- Pb6SSe4Te [P3m1, No. 156]: HSE06 calculated minimum direct energy gap 0.841 eV
- CuBiW2O8 [P1, No. 1]: evGW0@PBEsol calculated minimum direct energy gap 2.600 eV; vs experiment: smallest direct gap 1.95 eV (powder, optical absorption)
- BaSeP2O8 [C2/m, No. 12], (001) in-plane biaxial strain of -1.5%: DD-r2SCANH calculated minimum direct energy gap 5.504 eV
- Pb2SiO4 [Pnma], at 7.5 GPa: PBEsol calculated minimum direct energy gap 2.928 eV
- LiAgC2 [P-6m2], +1.5% biaxial strain in the (0001) plane: HSE12 calculated minimum direct energy gap 3.805 eV, hole eff. mass (directional harmonic avg.) 1.260 m0
- Ga4AlInN6 [Cmmm, No. 65]: HISS calculated minimum direct energy gap 3.523 eV
- Zr3Se5Te [R3, No. 146]: HSE06+D3(BJ) calculated minimum direct energy gap 1.529 eV
- KHgSe [C2/m, No. 12], lattice fixed to that of KHgS: HSE06@PBE calculated minimum direct energy gap 1.721 eV
- CoTeI [P21/m, No. 11]: vdW-DF2 calculated minimum direct energy gap 0.432 eV
- Ge3Cl8 [F-43c]: GW (G₀W₀@PBE) calculated minimum direct energy gap 5.990 eV
- SnCd3SeTe3 [Amm2, No. 38], under +1.5% shear between [100] and [010]: r²SCAN calculated minimum direct energy gap 1.046 eV
- W2MoSe2Te4 [P3m1, No. 156]: HSE06 calculated minimum direct energy gap 0.455 eV
- Mg6Te5Se [C2/m, No. 12], under +3.6% shear between [001] and [010]: M05 calculated minimum direct energy gap 2.056 eV
- RbMg4As3 [P4/mmm, No. 123]: DD-RSH-CAM calculated minimum direct energy gap 2.211 eV
- BaBi2Al2O7 [R32, No. 155]: HSE06 calculated minimum direct energy gap 4.778 eV
- C26H8Cl2F14N2O4 [P-1, No. 2]: evGW0@r2SCAN calculated minimum direct energy gap 3.981 eV
- Sr2ZrTiO6 [P21/c, No. 14]: HSE06 calculated minimum direct energy gap 4.251 eV
- AgBC4N4 [P-43m, No. 215], at 6 GPa: TASK calculated minimum direct energy gap 4.880 eV
- CsCl-type CsBr [Pm-3m], -2.4% biaxial strain in the (110) plane, other dimensions held: HSE06 calculated minimum direct energy gap 5.671 eV, E(ε) − E(0) 5.189 meV/atom, mean in-plane stress (negative in compression) -0.880 GPa; vs experiment: unstrained CsBr (Pm-3m): band gap 7.3 eV
- Li2MgSiS4 [I-4, No. 82]: HSE06 calculated minimum direct energy gap 4.726 eV
- InAl3PAs3 [Pmm2, No. 25], uniaxial strain ∥ [001]: -1.6%: r²SCAN calculated minimum direct energy gap 1.651 eV
- Ge2Bi2S2Te3 [R3m], +0.8% biaxial strain in the (0001) plane: HSE06 calculated minimum direct energy gap 0.977 eV
- AgAlGeO4 [I-4, No. 82], (001) in-plane biaxial strain of -1.2%: SCAN calculated minimum direct energy gap 1.280 eV
- C14H24Si2 [C2/m, No. 12]: PBEsol0 calculated minimum direct energy gap 6.494 eV